First-principles data

Calculations on ZnLi6O4 (P42/nmc, No. 137) (+1.5% (001) biaxial strain) with rigid-ion Morse (force field) yield a minimum optical phonon frequency ω_min at the Γ point (imaginary modes negative) of 148.8 cm-1.
Calculations on Sn6CuAu5 (P-3m1, No. 164) ((0001) plane strained biaxially by +1.6%, remaining dimensions unchanged) with SevenNet-l3i5 (machine-learned potential) yield a strain-induced change in total energy of 5.262 meV atom⁻¹ and a mean biaxial stress (tension positive) of 2.181 GPa.
With HSE06 hybrid DFT, we obtain for Sc2Ge2S5 (P-3m1, No. 164) a calculated energy gap of 1.4 eV.
Calculations on cubic lead hafnium oxide (Pm-3m, No. 221) with DFT (PBE) yield a lattice constant a of 4.155 Å, a ρ_calc of 10.04 g/cm³ and an average distance from each atom to its closest neighbor of 2.249 Å.
With DFT (PBEsol), we obtain for Hf2CaSrO6 (Fm-3m, No. 225) a conduction-band effective mass of 0.48 mₑ.
Calculations on FeMnMg2O6 (P4/mmm, No. 123) with DFT (PBEsol) yield a ΔEf of -1.6 eV per atom.
Calculations on PdZnAl4 (I422) (-1.2% biaxial strain in the (100) plane) with AM05 yield a mean density of states in a window of roughly ±0.2 eV centred on EF of 0.354 states/eV per atom.
With DFT (PBEsol), we obtain for ZnMgO2 (P3m1, No. 156) (-1.5% (0001) biaxial strain) a hole conductivity effective mass (directional harmonic mean) of 0.802 mₑ, a strain-induced change in total energy of 4.511 meV atom⁻¹ and a mean biaxial stress (tension positive) of -3.895 GPa.
With WC, we obtain for LuAlO3 (lutetium orthoaluminate) (I4/mcm, No. 140) (remark: doubtful: it includes the strain energy of another functional's geometry) a ΔEf of -3.4 eV per atom.
With PET-OMat-S (machine-learned potential), we obtain for CuPt-ordered AlGaAs2 (1.5 GPa) an average volume per atom of 23 Å³ per atom.
Calculations on Ce2CdSnO6 (R3) with DFT (PBEsol) yield a ρ_calc of 6.763 g/cm³, an average distance from each atom to its closest neighbor of 2.252 Å, a lattice constant a of 5.946 Å, a lattice parameter c of 14.61 Å and an average distance from the Cd site to its 6 nearest neighbors of 2.379 Å.
With r2SCAN meta-GGA, we obtain for a free-standing 2D crystal of VOCl (vanadium oxymonochloride) an IP of 5.8 eV.
With r2SCAN+D3(BJ), we obtain for InBN2 (R3, No. 146) a ρ_calc of 5.214 g/cm³, an average distance from each atom to its closest neighbor of 1.629 Å, a lattice constant a of 5.110 Å, a lattice parameter c of 19.47 Å and an average distance from the In site to its 3 nearest neighbors of 2.064 Å.
Calculations on SnZrSrBaO6 (F-43m, No. 216) (+1.6% (001) biaxial strain) with mBJ yield a calculated energy gap of 5.1 eV.
With DFT (PBE), we obtain for AlTiSb2 (P-4m2, No. 115) a mean density of states in a window of roughly ±0.2 eV centred on EF of 0.931 states/eV per atom, an avg. Fermi velocity vF of 1.589 10⁵ m/s, a spin polarization near the Fermi level of 91.68 %, a largest single-site spin moment (m_max) of 0.803 Bohr magnetons, an unscreened plasma energy averaged over polarisation directions of 1.687 eV and an ωp (basal plane) of 1.801 eV.
With HSE06@PBE, we obtain for Ga2AlSb3 (I-4m2) a calculated energy gap of 0.7 eV.
With PW91, we obtain for hexagonal InFeO3 (P63/mmc) an average volume per atom of 12 Å³ per atom. Experiment gives InFeO3 (P63/mmc) a volume of 11.67 Å³/atom (296 K, diffraction).
With PBE0@PBE, we obtain for Ga5InN6 (Cm, No. 8) (+3% [100] uniaxial strain) a calculated direct gap Eg,dir of 2.901 eV.
Calculations on a free-standing 2D crystal of CoPS4 with HSE03 yield a calculated direct gap Eg,dir of 2.195 eV.
Calculations on MoZrLi2O4 (P-6m2, No. 187) (+1.5% (0001) biaxial strain) with DFT (PBEsol) (remark: doubtful) yield a relative change in the (0001) interplanar spacing of -0.725 %.
Calculations on AlScLu2O6 (I4/m, No. 87) (4 GPa) with r2SCAN meta-GGA yield a lattice constant a of 5.325 Å, a lattice parameter c of 7.578 Å, a ρ_calc of 8.003 g/cm³ and an average distance from each atom to its closest neighbor of 1.956 Å.
With AM05, we obtain for Ni3TeO6 (trinickel tellurate) (R3, No. 146) (remark: not the ground state) a magnetic moment per atom of 0.6 Bohr magnetons per atom.
With r2SCAN meta-GGA, we obtain for MgBaB8 (Pmn21, No. 31) (same cell size and shape as CaMgB8) a mean density of states in a window of roughly ±0.4 eV centred on EF of 0.053 states/eV per atom.
Calculations on Ba2CaWO6 (barium calcium tungsten oxide) (I4/m, No. 87) with DFT (PBEsol) yield a ΔEf of -2.9 eV per atom.
With Vashishta (force field), we obtain for α-cristobalite silicon(IV) oxide (P41212, No. 92) a minimum optical phonon frequency ω_min at the Γ point (imaginary modes negative) of 47.67 cm-1.
Calculations on PdIrSr2O6 (I4/m, No. 87) with optB88-vdW (remark: doubtful: it includes the strain energy of another functional's geometry) yield a ΔEf of -1.9 eV per atom.
Calculations on Pd3Fe (Pm-3m) (on the lattice of Ni3Fe) with DFT (PBEsol) yield an incompressibility of 682 GPa. In the lab, Pd3Fe (atomically ordered cubic (Cu3Au type), Pm-3m) shows a bulk modulus of 188 GPa (single crystal, high-pressure single-crystal neutron diffraction).
With DFT (PBE), we obtain for Sn2Ge3Se3Te2 (R3m, No. 160) a calculated direct gap Eg,dir of 0.500 eV.
With revPBE+D3, we obtain for Zn5Cd3 (Pmm2, No. 25) a mean density of states in a window of roughly ±0.2 eV centred on EF of 0.264 states/eV per atom.
Calculations on Ge2SeTe (P4/mmm) (at 2 GPa) with DFT-LDA yield a minimum optical phonon frequency ω_min at the Γ point (imaginary modes negative) of -102.5 cm-1.
Calculations on ScGe2TaO6 (Fm-3m, No. 225) (1.5 GPa) with DFT (PBE) yield an average volume per atom of 13 Å³ per atom.
With DFT (PBEsol), we obtain for Nd2CuO4 (I4/mmm) a lattice constant a of 3.894 Å, a lattice parameter c of 11.76 Å, a ρ_calc of 7.746 g/cm³ and an average distance from each atom to its closest neighbor of 2.148 Å. In the lab, it shows a = 3.938, c = 12.14 Å (20 K, diffraction) and a density of 7.3 g/cm³ (tetragonal).